Computed values

MgSn3Cd2O6 [P4mm], at 3 GPa by rev-vdW-DF2 => average volume per atom 15.3 Å3/atom
C1 Ca3 Te1 [Pm-3m], -2.25% uniaxial strain along [001] by PET-MAD-S 1.6 (machine-learned potential) (remark: without LO-TO splitting) => ω_max(Γ) 419 cm^-1
KO4Cl [F-43m] by PBE => crystal density 2.071 g/cm^3, avg. NN distance r_NN 1.755 Å, cell length a 7.631 Å, avg. NN distance at the K site (12 neighbors) 3.201 Å [lab value: density = 2.177 g/cm³ (cubic, 613 K, X-ray density, X-ray powder diffraction), a = 7.47 Å (cubic KClO4 type, form stable above 295 C)]
F4 Fe1 Li1 [P2₁/c] by PBE+U => cell length a 5.701 Å, b 4.765 Å, unit-cell edge length c 10.19 Å, interaxial angle β in the conventional cell 95.80 °
La1 Lu1 O7 Si2 [C2] by PBEsol => E_f -3.21 eV per atom
Mg1 Mn1 O1 Se1 [Pm], -1% biaxial strain in the (010) plane by PBE => longest Mg–neighbour distance in the first coordination sphere 2.200 Å, (010) out-of-plane strain 0.592 %
Ca1 Hf2 O6 Sr1 [Fm-3m] by MACE-MPA-0 (machine-learned potential) => E_f -3.46 eV per atom
Co7 Mo3 Ti3 [R3m], +1.5% biaxial strain in the (11-20) plane by r2SCAN+rVV10 => density of states N(E) averaged over approximately E_F ± 0.4 eV 1.302 states/eV per atom, total energy per atom referenced to zero strain 7.663 meV/atom, mean in-plane stress σ_∥ (positive = tensile) 6.364 GPa
La1 O8 P3 [Cm] by LDA => calculated VBM–CBM gap 4.31 eV
Pt1 Ta1 Ti1 Zn1 [P4mm] by PBEsol => E_f -0.32 eV per atom
Hg3 Se1 Te3 Zn1 [R3m], on the lattice of Cd3ZnSeTe3 by PBE => calculated VBM–CBM gap 0.00 eV
Pt2GeSi [Pmc21] by PBE => density of states N(E) averaged over approximately E_F ± 0.2 eV 0.238 states/eV per atom
Al1 Cu1 Te2 [P3m1], +1% biaxial strain in the (0001) plane by PET-MAD-S 1.6+D3(BJ) (machine-learned potential) => total energy per atom referenced to zero strain 1.938 meV/atom, mean in-plane stress σ_∥ (positive = tensile) 1.122 GPa
Ag2 Cu7 Pt3 [P-4m2] by PET-OMat-S (machine-learned potential) (remark: without LO-TO splitting) => ω_max(Γ) 218 cm^-1
Sn2CGe [P-4m2] by r²SCAN (remark: without LO-TO splitting) => ω_max(Γ) 479 cm^-1
RuCuAl4 [Cmmm], +2% biaxial strain in the (100) plane by PET-MAD-S 1.6 (machine-learned potential) => average volume per atom 14.3 Å3/atom
Be1 Cd1 Se3 Zn1 [P3m1] by GW (G0W0@PBEsol) => calculated smallest valence-to-conduction band gap at the same k-point 1.993 eV
Ta1 W3 [P2/m] by PBE => E_f -0.08 eV per atom
Hf5 In1 N6 [C2/m] by PBEsol => density of states N(E) averaged over approximately E_F ± 0.4 eV 0.248 states/eV per atom
Al4P2AsSb [Pmm2], at 6 GPa by PBE => longest Al–neighbour distance in the first coordination sphere 2.578 Å, volumetric change -7.209 %
Ir1 Se2 [P-3m1], +2.4% biaxial strain in the (0001) plane, other dimensions held by rev-vdW-DF2 => density of states at the Fermi energy 0.691 states/eV per atom, avg. Fermi velocity v_F 3.699 10⁵ m/s, total energy per atom referenced to zero strain 15.62 meV/atom, mean in-plane stress σ_∥ (positive = tensile) 4.823 GPa
Sn3Ge4SeTe6 [Cm], -2% biaxial strain in the (001) plane by PBEsol => total energy per atom referenced to zero strain 3.372 meV/atom, mean in-plane stress σ_∥ (positive = tensile) -0.974 GPa
Al4TeSe2S, sheet by HSE06@PBE => calculated VBM–CBM gap 2.35 eV
hcp Tm [P63/mmc], -1% uniaxial strain along [11-20] by PET-OMat-S (machine-learned potential) => average volume per atom 30.3 Å3/atom [lab value: unstrained Tm (P63/mmc): volume = 30.27 Å³/atom (diffraction)]